Simulation summary

| formula | space group | system | measured | theory | remark | result |
|---|---|---|---|---|---|---|
| lithium aluminum carbide (LiAlC) | F-43m | - | - | HSE06 hybrid DFT | - | theoretical smallest valence-to-conduction band separation at the same k-point 4.42 eV; crystal density 2.63 g cm⁻³; decomposition energy ΔEd (compound minus competing phases) -19 meV atom⁻¹ |
| KBeP | P-6m2 | - | - | LAK | - | magnetic moment 0.0 Bohr magnetons per atom |
| KIr4B4 | P42/n | - | - | GGA-PBE | - | crystal density 11.99 g cm⁻³; decomposition energy ΔEd (compound minus competing phases) -44 meV atom⁻¹; energy of cohesion 6.37 eV/atom; density of states at the Fermi level 0.36 per eV per atom |
| A15 Ti3Pd | - | - | - | r2SCAN meta-GGA | the magnetic order is undecided | site magnetic moment (max.) 0.44 Bohr magnetons; spontaneous magnetization 0.09 T; abs((N_↑ − N_↓)/(N_↑ + N_↓)) at EF 1 %; E(lowest non-FM order) − E(FM) -6 meV per magnetic atom |
| CoBrF | I212121 | - | - | r2SCAN+U | - | magnetic moment 0.0 Bohr magnetons per atom |
| sodium lithium palladium oxide (NaLiPdO2) | Imm2 | - | - | r2SCAN+rVV10 | - | crystal density 4.65 g cm⁻³; decomposition energy ΔEd (compound minus competing phases) 59 meV atom⁻¹; energy of cohesion 3.90 eV/atom |
| HfBF | P-3m1 | - | - | r2SCAN+rVV10 | - | volume 12 Å^3/atom |
| SrInCrO4 | Pnma | - | - | a test of r2SCAN's magnetic order (no splitting calculated) | - | average altermagnetic splitting ⟨ΔE⟩ from HSE06 0.000 eV |
| V-Sn compound V3Sn | Pm-3n | - | - | r2SCAN meta-GGA | - | shear modulus of elasticity 74 GPa; Young's modulus E 184 GPa |
| zirconium nickel silicide (ZrNi4Si2) | P42/mnm | ISPIN = 1 | - | r2SCAN meta-GGA | - | formation energy -0.7 eV/atom |
| RuVSe | F-43m | - | - | GGA-PBE | - | magnetic moment 0.3 Bohr magnetons per atom |
| MnO(SO4)·H2O | C2/m | - | - | r2SCAN meta-GGA | - | formation energy -1.4 eV/atom |
| Li3BN2 | C2/c | - | Li3BN2 (P42/mnm): formation enthalpy -534.5 kJ/mol (high-temperature oxide melt drop solution calorimetry) | r2SCAN+rVV10 | - | formation energy -1.0 eV/atom |
| sodium chromium oxide (Na3Cr4O8) | R-3m | - | - | GGA-PBE | - | theoretical band gap 0.1 eV |
| Ca2ZrSi6 | P-3m1 | - | - | r2SCAN meta-GGA | - | crystal density 3.22 g cm⁻³; decomposition energy ΔEd (compound minus competing phases) 154 meV atom⁻¹; energy of cohesion 4.56 eV/atom; density of states at the Fermi level 0.23 per eV per atom |
| cesium indium selenide (CsInSe2) | I4/mcm | - | - | r2SCANh | - | magnetic moment 0.0 Bohr magnetons per atom |